First-principles data

In experiments on BiMn (P63/mmc), the net moment is 2.05 μB/atom (at 5 K, by magnetometry, on a single crystal). At the AM05 level, hexagonal BiMn (P6₃/mmc, #194) shows a net magnetization of 1.70 μB per atom. At the GLLB-SC level, MoSSe (P-6m2) shows a hole eff. mass (directional harmonic avg.) of 0.804 m_0. When AuCd (Pm-3m) is measured, the volume is 18.30 Å³/atom (diffraction). According to revPBE, AuCd (P-6m2) has a volume per atom of 20.0 A^3/atom. At the PBE+D3(BJ) level, hexagonal WPI (P-6m2, #187) (at 2 GPa) shows a volume per atom of 19.1 A^3/atom. According to GGA-PBEsol, monoclinic Al₄Ga₄N₇P (Cm, #8) (+1.2% biaxial strain in the (010) plane) has a volume per atom of 12.1 A^3/atom. According to GGA-PBE, Sr2TiNbO6 (I4/m) (+1% biaxial strain in the (001) plane) has an out-of-plane strain normal to (001) of -0.629 %. At the GGA-PBE level, tetragonal Zr₃SrPb₂O₉ (P4/mmm, #123) shows a calculated density of 6.964 g/cm³, an average nearest-neighbour interatomic distance of 2.259 angstrom, a lattice parameter along the a axis of 4.181 angstrom, a lattice parameter c of 12.55 angstrom and an avg. NN distance at the Pb site (12 neighbors) of 2.970 angstrom. According to GGA-PBEsol, tetragonal IrPbBaO₄ (I4mm, #107) has a calculated band gap E_g of 0.00 eV. According to MACE-MPA-0 (machine-learned potential), CoNiSn2 (Pmm2) (+2.4% uniaxial strain along [100], other dimensions held) (remark: doubtful: it relaxed to a cell whose proportions differ from the given one's by over 8%) has a strain energy per atom of 3.596 meV atom⁻¹ and a uniaxial stress (tension positive) of 2.772 GPa. At the LDA level, tetragonal Rb₂Cs₃Cl₅ (P4/mmm, #123) (remark: doubtful: it includes the strain energy of another functional's geometry) shows a formation energy from the elements of -2.10 eV atom⁻¹. At the r²SCAN level, TaMoC2 (P4/mmm) shows a Θ_D (elastic) of 618.3 K. At the GGA-PBE level, orthorhombic Ag₉Mn₃La₂ (C222, #21) shows a formation energy from the elements of -0.03 eV atom⁻¹. According to GGA-PBEsol, trigonal AlIn₂AsSb₂ (P3m1, #156) (+3% biaxial strain in the (0001) plane) has a frequency of the lowest Γ-point optical mode (negative values denote imaginary frequencies) of 35.99 cm-1. At the GGA-PBE level, tetragonal TaZrN₂ (P4/mmm, #123) shows a volume per atom of 11.4 A^3/atom. According to rev-vdW-DF2, orthorhombic CuFeO₄ (Amm2, #38) has a formation energy from the elements of -0.70 eV atom⁻¹. At the r²SCAN level, monoclinic VTaO₅ (Pm, #6) (remark: doubtful: it includes the strain energy of another functional's geometry) shows a formation energy from the elements of -2.71 eV atom⁻¹.